Calculated properties

VTaNb2N4 (R-3m) by GGA-PBEsol -> cell volume per atom 10.0 Å³/atom
3R-MoS2 (R3m), at 0.5 GPa by PBE+D3(BJ) -> cell volume per atom 17.0 Å³/atom; vs experimental value: MoS2 (R3m) at ambient pressure: volume = 17.61 Å³/atom (diffraction)